[HSEsol] CuPt-type InGaAs2, +4.5% isotropic strain within the (0001) plane (remark: doubtful: the step to a band edge, which was taken from another method's bands, may not hold here): calculated smallest direct gap = 0.425 eV [measured: Ga0.5In0.5As (alloy, F-43m): band gap 0.72 eV (polycrystal, 300 K, direct, n = 5e16 to 2.5e18 cm-3, photoconductivity)]
[DFT (PBE)] trigonal PbSi5Ge6 (P3m1): average DOS within approximately ±0.4 eV of the Fermi level = 0.123 states/eV per atom
[r2SCAN meta-GGA] Hf2TaMoSi4 (Pmm2) (remark: doubtful: it relaxed to a cell whose proportions differ from the given one's by over 8%): calculated band gap = 0.00 eV
[vdW-DF-C09] monoclinic HfZr2SiO8 (C2/m) (remark: doubtful: it includes the strain energy of another functional's geometry): ΔEf = -3.39 eV/atom
[DFT (PBEsol)] rhombohedral SnGe3SSe3 (R3m) (remark: doubtful): harmonic mean of the directional hole effective masses = 0.344 m0
[EAM (force field)] monoclinic Ni3Cu5 (Cm): B0 = 151 GPa
[DFT (PBE)] hexagonal SrScCu10 (P6/mmm), under uniaxial strain of +1.5% in the [0001] direction: mean transverse normal strain = -0.460 %
[optB88-vdW] tetragonal SnSi2 (I41/amd): mean atomic volume = 21.2 Å³ per atom
[DFT (PBE)] rocksalt ScN: Voigt–Reuss–Hill shear modulus = 155.5 GPa, modulus of elasticity (Hill average) = 370.0 GPa, C11 = 386.6 GPa, C12 = 104.8 GPa, C44 = 166.1 GPa, Hill-averaged Poisson ratio = 0.190
[DFT-LDA] orthorhombic SnTiO3 (Amm2): ΔEf = -2.58 eV/atom
[TPSS] trigonal Y2InN3 (P-3m1) (remark: doubtful): harmonic mean of the directional hole effective masses = 0.563 m0
[r2SCAN meta-GGA] VReS2Te2 (P-6m2): average DOS within approximately ±0.2 eV of the Fermi level = 0.541 states/eV per atom
[DFT (PBEsol)] monoclinic CuZr2 (C2/m), -2.4% isotropic strain within the (010) plane: lattice parameter a = 10.22 Å, unit-cell edge length b = 3.301 Å, unit cell dimension c = 7.897 Å, mass density = 7.382 g/cc, mean nearest-neighbour distance = 2.609 Å, shortest center-to-vertex distance in the Cu coordination polyhedron = 2.455 Å
[MACE-MPA-0 (machine-learned potential)] Au2CoSn (Fm-3m): mean atomic volume = 17.7 Å³ per atom
[DFT (PBEsol)] orthorhombic AgNbO3 (Cmcm), under uniaxial strain of -0.5% in the [001] direction: mean atomic volume = 11.9 Å³ per atom [measured: unstrained AgNbO3 (Pbcm): volume 12.15 Å³/atom (292 K, diffraction)]
[SevenNet-l3i5 (machine-learned potential)] tetragonal ZnSnO2 (P4mm) (remark: doubtful: it includes the strain energy of another functional's geometry): ΔEf = -1.15 eV/atom
[vdW-DF-C09] hexagonal Ti3Nb2Al3 (P63/mcm), +1.5% (10-10) biaxial strain, out-of-plane dimension fixed: average DOS within approximately ±0.4 eV of the Fermi level = 0.895 states/eV per atom
[DFT (PBEsol)] RuCu4Al10 (R-3m), +1.6% biaxial strain in the (0001) plane: average DOS within approximately ±0.4 eV of the Fermi level = 0.344 states/eV per atom, strain-induced change in total energy = 4.587 meV atom⁻¹, mean in-plane normal stress in the tension-positive convention = 2.961 GPa
[DFT (PBE)] rhombohedral ScGa2AlO6 (R3), under uniaxial strain of +1.2% in the [0001] direction: CBM effective mass = 0.38 m0
[DFT (PBEsol)] hexagonal Ca2H3PO6 (P-62m), under uniaxial strain of +1.2% in the [0001] direction: strain-induced change in total energy = 0.328 meV atom⁻¹, σ_uniaxial (tensile > 0) = 1.208 GPa
[DFT (PBEsol)] hexagonal TiW2CN2 (P-6m2): lattice parameter a = 2.869 Å, unit cell dimension c = 8.377 Å, mass density = 12.67 g/cc, mean nearest-neighbour distance = 2.156 Å
[DFT (PBE)] ZrTiAs2 (P-6m2), P-6m2 order with 9% unlike pairs: average DOS within approximately ±0.4 eV of the Fermi level = 0.435 states/eV per atom
[DFT (PBEsol)] 2H-SiGe, +2.4% isotropic strain within the (0001) plane: mean atomic volume = 22.3 Å³ per atom
[DFT-LDA] Ti4HfCN4 (R3m), -2.25% biaxial strain in the (0001) plane: lattice parameter a = 2.948 Å, unit cell dimension c = 37.41 Å, mass density = 7.748 g/cc, mean nearest-neighbour distance = 2.099 Å, shortest center-to-vertex distance in the C coordination polyhedron = 2.092 Å, largest C–ligand distance in the first coordination shell = 2.094 Å
[DFT (PBEsol)] tetragonal GeHf3O8 (P-4m2): calculated smallest direct gap = 4.652 eV
[DFT (PBE)] tetragonal WSi2 (I4/mmm): ΔEf = -0.34 eV/atom [measured: formation enthalpy -91.8 kJ/mol, or -0.317 eV/atom]
[r2SCAN meta-GGA] hcp Re (P63/mmc), at p = 10 GPa: average DOS within approximately ±0.2 eV of the Fermi level = 0.780 states/eV per atom, ⟨vF⟩ = 5.901 10⁵ m/s, melting point = 3344 K [measured: Re (ε, P63/mmc) at ambient pressure: melting point 3453 K]
[DFT (PBE)] Fe3P2O10 (C2/m), +2% uniaxial strain along [100], other dimensions held: mean nearest-neighbour distance = 1.656 Å, shortest center-to-vertex distance in the Fe coordination polyhedron = 1.864 Å, largest Fe–ligand distance in the first coordination shell = 2.183 Å
[MACE-MPA-0 (machine-learned potential)] tetragonal La2MnCoSi2 (P-4m2) (remark: without LO-TO splitting): maximum zone-center phonon frequency (no LO-TO splitting) = 306 1/cm
[DFT (PBE)] monoclinic LiCoF4 (P21/c), under uniaxial strain of +2% in the [100] direction (remark: not the ground state): largest local spin magnetic moment μ_spin = 3.115 μ_B, strain-induced change in total energy = 0.496 meV atom⁻¹, σ_uniaxial (tensile > 0) = 1.075 GPa [measured: unstrained LiCoF4 (P21/c): ordered moment 3.62 μB (for Co, 2 K, neutron powder diffraction)]
[HSE06@PBE] monoclinic InGaAl2O6 (Cm), +1% isotropic strain within the (001) plane: calculated band gap = 4.41 eV
[PET-OMAD-S (machine-learned potential)] orthorhombic W2Mg3 (Fmmm): ΔEf = 0.45 eV/atom